CsCl2 (C2/m) by AFQMC => cohesive energy 2.681 eV/atom
MgBi2ZrO6 (R-3) by GGA-PBEsol => mean electron effective mass 0.50 electron masses
CGe5SiSn (Cm) by GGA-PBEsol => bulk modulus 78 GPa
In3Pd2 (P-3m1), -1.2% strain applied along the [0001] axis by MACE-MPA-0 (machine-learned potential) => energy relative to the unstrained cell 1.292 meV/atom, uniaxial stress, positive in tension -1.718 GPa
Cu2GaZr (Fm-3m), -0.75% strain applied along the [111] axis by optB88-vdW => volume 15.0 Å³ per atom
AgF6K (R-3m), at a pressure of 6 GPa by SCAN+rVV10 => volume 12.4 Å³ per atom
AlO4P (I-4) by GGA-PBEsol (remark: without LO-TO splitting) => highest zone-center phonon frequency 1093 cm⁻¹
LiRh2In (Fm-3m) by vdW-DF-cx => density of states within about 0.2 eV of the Fermi level 0.823 states/eV per atom, mean Fermi velocity 4.581 10⁵ m/s
MnVF6 (R-3) by PET-OMat-S (machine-learned potential) => volume 14.9 Å³ per atom
AgHfNb (P4/nmm) by MACE-MPA-0 (machine-learned potential) => lowest optical phonon at the zone centre (negative if imaginary) 64.47 cm⁻¹
Au2RhZn3 (P4/mmm) by r2SCAN+rVV10 => density of states within about 0.2 eV of the Fermi level 0.241 states/eV per atom
chalcostibite CuS2Sb, at a pressure of 4 GPa by GGA-PBEsol => lowest optical phonon at the zone centre (negative if imaginary) 26.59 cm⁻¹, mean lattice thermal conductivity at 300 K 3.868 W/(m K), mean lattice thermal conductivity at 300 K with a single isotope of each element 3.885 W/(m K) [experiment: CuS2Sb (Pnma) at ambient pressure: thermal conductivity 1.5 W/(m K) (300 K)]
ordered ZnSe0.25S0.5Te0.25 (Cm), +1.2% strain applied along the [100] axis by Stillinger-Weber (force field) (remark: without LO-TO splitting) => highest zone-center phonon frequency 430 cm⁻¹
CaGe4O9 (C2), (010) in-plane biaxial strain of -1% by r2SCAN+D3(BJ)-ATM => mean electronic relative permittivity 3.271, long-wavelength refractive index (mean over directions) 1.808
AgAsCl6Rb (C2), at the lattice parameters of KAgAsCl6 by r2SCAN meta-GGA => mean distance to the nearest neighbour 2.482 Å
LaN2SeTa (P4mm) by PET-OMat-S (machine-learned potential) => elastic constant C44 20.90 GPa, Poisson's ratio (Hill average) 0.324, longitudinal speed of sound in a polycrystal 4.632 km/s, transverse speed of sound in a polycrystal 2.366 km/s, elastic Debye temperature 294.9 K
ordered Sn0.5Ge0.5Se2 (C2/m) by BEEF-vdW => shear modulus (Hill average) 12.42 GPa, Young's modulus (Hill average) 30.78 GPa, Poisson's ratio (Hill average) 0.239
Al5As7In2 (I-4m2) by r2SCAN meta-GGA => lattice constant a 4.097 Å, lattice constant c 40.61 Å, density 4.330 g/cm³, mean distance to the nearest neighbour 2.489 Å
InGa4P3Sb2 (R3m), +3% biaxial strain in the (0001) plane by DFT-LDA => computed band gap 0.00 eV
Ga3Sb3Se2Te4 (P-1) by MACE-MPA-0 (machine-learned potential) => lowest optical phonon at the zone centre (negative if imaginary) -35.81 cm⁻¹
InBiO4 (Cmmm), -0.75% biaxial strain in the (001) plane by r2SCAN+D3(BJ) => volume 13.1 Å³ per atom
O4Sc2Zn (R3m), at a pressure of 4 GPa by HSE06 hybrid DFT => computed band gap 4.50 eV
C2NTi3 (I4/mmm) by GGA-PBEsol => elastic constant C33 590.1 GPa, elastic constant C44 198.8 GPa, Drude plasma energy (mean over directions) 5.239 eV, Drude plasma energy (in the basal plane) 5.197 eV, Drude plasma energy (along c) 5.320 eV, resistivity times mean free path, ρλ (mean over directions) 11.59 10⁻¹⁶ Ω m²
IrN2 (P21/c), -2.4% biaxial strain in the (010) plane by r2SCAN+D3(BJ)-ATM => volume 8.8 Å³ per atom